Calculated properties

SrBr2 [P42/mnm] | AM05 | volume: 39 Å³/atom; vs expt.: SrBr2 (P4/n): volume = 32.22 Å³/atom (diffraction)
h-BN [P63/mmc], under biaxial strain of +2% in the (0001) plane, other dimensions fixed | HSE06@PBE | computed band gap: 4.6 eV; vs expt.: unstrained BN (hexagonal, P63/mmc): band gap = 6.4 eV (approximate)
Cr [Im-3m] | r²SCAN (remark: doubtful) | bulk modulus: 285 GPa; vs expt.: bulk modulus = 160.3 GPa (293 K)
YAlGa6N8 [C2/m] | PBE (remark: doubtful: the gap is so narrow that the bands may be crossed or inverted) | computed smallest direct gap: 0.175 eV
Ti2PtPdSi2 [Pmn21], -1.2% uniaxial strain along [001] | r²SCAN | lattice constant a: 3.803 Å | lattice constant b: 6.362 Å | lattice constant c: 7.278 Å | density: 8.551 g/cm³ | mean distance to the nearest neighbour: 2.465 Å | shortest distance from Ti to its first shell of neighbours: 2.625 Å
AlY2ScO6 [P-6m2] | PBEsol | volume: 12 Å³/atom
Sn2V [P6422], +2.4% strain applied along the [0001] axis | PW91 | net magnetic moment: 0.2 μB/atom
Cu2CdTiTe4 [I-42m], -0.5% uniaxial strain along [110] | PBE (remark: doubtful: the gap is so narrow that the bands may be inverted) | mean electron effective mass: 0.76 m_e
AlGaInSb3 [P3m1] | MACE-MPA-0+D3(BJ) (machine-learned potential) | shear modulus (Hill average): 21.99 GPa | Young's modulus (Hill average): 57.77 GPa | elastic constant C11: 87.10 GPa | elastic constant C12: 35.86 GPa | elastic constant C13: 30.51 GPa | elastic constant C33: 96.79 GPa
AlGa6Sb7 [Imm2], under an applied pressure of 3 GPa | r²SCAN | longest distance from Al to its first shell of neighbours: 2.632 Å | change in volume: -4.816 %
NiAs [Cmc21] | PBEsol (remark: doubtful: it includes the strain energy of another functional's geometry) | formation energy: -0.3 eV/atom; vs expt.: NiAs (hexagonal, P63/mmc): formation enthalpy = -0.373 eV/atom (298 K)
TaK2Cl6 [Fm-3m] | PBEsol | density of states within about 0.2 eV of the Fermi level: 0.783 states/eV per atom